First-principles data

Q: What does r2SCAN+rVV10 give for V3WSe8 (Cm)?
A: The E<sub>form</sub> is -0.78 eV/atom.

Task: estimate the r2SCAN result for Li<sub>2</sub>SrNb<sub>2</sub>O<sub>7</sub> (I4/mmm, No. 139).
Answer: E<sub>form</sub> -2.92 eV/atom

Q: What does r2SCAN give for Ba<sub>2</sub>Sc<sub>2</sub>O<sub>5</sub> (Ima2, No. 46)?
A: The E<sub>form</sub> is -3.41 eV/atom.

Task: estimate the r2SCAN result for LaAu<sub>2</sub>(SO<sub>4</sub>)<sub>4</sub> (C2/m, No. 12).
Answer: E<sub>form</sub> -1.45 eV/atom

Q: What does r2SCAN give for Cu<sub>2</sub>CdSiTeS<sub>3</sub> (Cm, No. 8)?
A: The E<sub>form</sub> is -0.50 eV/atom.

Q: What does r2SCAN give for Cu<sub>2</sub>InAlSe<sub>2</sub>S<sub>2</sub> (C2, No. 5)?
A: The E<sub>form</sub> is -0.72 eV/atom.

Q: What does r2SCAN give for Ag<sub>2</sub>GeO<sub>3</sub> (Cmc2<sub>1</sub>, No. 36)?
A: The E<sub>form</sub> is -0.95 eV/atom.

Task: estimate the r2SCAN+U result for Cs<sub>2</sub>NaCoF<sub>6</sub> (C2/m, No. 12).
Answer: E<sub>form</sub> -2.76 eV/atom

Task: estimate the r2SCAN+U result for monoclinic CaFeO<sub>3</sub>.
Answer: E<sub>form</sub> -2.23 eV/atom

Q: What does r2SCAN give for CaTiN<sub>2</sub> (Pmmn, No. 59)?
A: The E<sub>form</sub> is -1.64 eV/atom.

Q: What does r2SCAN+U give for Na3UF8 (#139)?
A: The E<sub>form</sub> is -3.43 eV/atom.

Q: What does r2SCAN give for Ag<sub>2</sub>Ga<sub>2</sub>Se<sub>3</sub>S (C2, No. 5)?
A: The E<sub>form</sub> is -0.56 eV/atom.

Task: estimate the r2SCAN result for LuNi<sub>2</sub>B<sub>2</sub>C (I4/mmm, No. 139).
Answer: E<sub>form</sub> -0.55 eV/atom

Task: estimate the r2SCAN result for cubic CaTa<sub>2</sub>O<sub>6</sub>.
Answer: E<sub>form</sub> -3.20 eV/atom

Q: What does r2SCAN+U give for NbMoO<sub>4</sub> (Cmmm, No. 65)?
A: The E<sub>form</sub> is -2.58 eV/atom.

Q: What does r2SCAN give for AgSc(SO<sub>4</sub>)<sub>2</sub> (C2/m, No. 12)?
A: The E<sub>form</sub> is -1.86 eV/atom.

Q: What does r2SCAN give for Cu<sub>3</sub>In<sub>3</sub>O<sub>8</sub> (P2<sub>1</sub>/c, No. 14)?
A: The E<sub>form</sub> is -1.29 eV/atom.

Q: What does r2SCAN give for GeP<sub>3</sub> (R-3m, No. 166)?
A: The E<sub>form</sub> is 0.03 eV/atom.

Task: estimate the r2SCAN result for Gd<sub>2</sub>OS<sub>2</sub> (P2<sub>1</sub>/c, No. 14).
Answer: E<sub>form</sub> -2.88 eV/atom

Task: estimate the r2SCAN result for ZnGeN2 (I-42d).
Answer: E<sub>form</sub> -0.33 eV/atom

Task: estimate the r2SCAN result for BaGeN2 (Cmce).
Answer: E<sub>form</sub> -0.69 eV/atom

Q: What does r2SCAN give for LaAl3(BO3)4 (R32)?
A: The E<sub>form</sub> is -3.07 eV/atom.

Q: What does r2SCAN+rVV10 give for Cs5As2Br12 (R-3m)?
A: The E<sub>form</sub> is -1.31 eV/atom.

Task: estimate the r2SCAN+U result for BaCo<sub>2</sub>V<sub>2</sub>O<sub>8</sub> (I4<sub>1</sub>/acd, No. 142).
Answer: E<sub>form</sub> -2.33 eV/atom

Q: What does r2SCAN give for NiPt<sub>8</sub> (I4/mmm, No. 139)?
A: The E<sub>form</sub> is -0.05 eV/atom.

Task: estimate the r2SCAN result for Y2CH2 (P-3m1).
Answer: E<sub>form</sub> -0.68 eV/atom

Q: What does r2SCAN give for SrLu2O4 (Fd-3m)?
A: The E<sub>form</sub> is -3.59 eV/atom.

Task: estimate the r2SCAN result for CsAgF<sub>3</sub> (I4/mcm, No. 140).
Answer: E<sub>form</sub> -2.08 eV/atom

Q: What does r2SCAN give for CuPtO<sub>2</sub> (Pmna, No. 53)?
A: The E<sub>form</sub> is -0.67 eV/atom.

Experimentally, PbSe (Fm-3m) has a formation enthalpy of -99.26 kJ/mol (powder, oxide-melt solution calorimetry).
Q: What does r2SCAN+rVV10 give for CsCl-type PbSe?
A: The E<sub>form</sub> is -0.43 eV/atom.

Measurements on ZnSe2O5 (Pbcn) find a formation enthalpy of -888.3 kJ/mol (single crystal, 298.15 K, solution calorimetry).
Task: estimate the r2SCAN result for ZnSe<sub>2</sub>O<sub>5</sub> (Pbcn, No. 60).
Answer: E<sub>form</sub> -1.02 eV/atom

Q: What does r2SCAN give for Ba<sub>6</sub>ZnRu<sub>2</sub>O<sub>12</sub> (C2/m, No. 12)?
A: The E<sub>form</sub> is -2.37 eV/atom.